{"compound": "Ge2Sb2O5", "space_group": "P-3m1", "method": "rVV10", "mean atomic volume [Å³ per atom]": 15.2}
{"compound": "B2 RuTi", "space_group": "Pm-3m", "method": "PBEsol", "mean atomic volume [Å³ per atom]": 14.1, "expt.": "volume 14.42 Å³/atom (diffraction)"}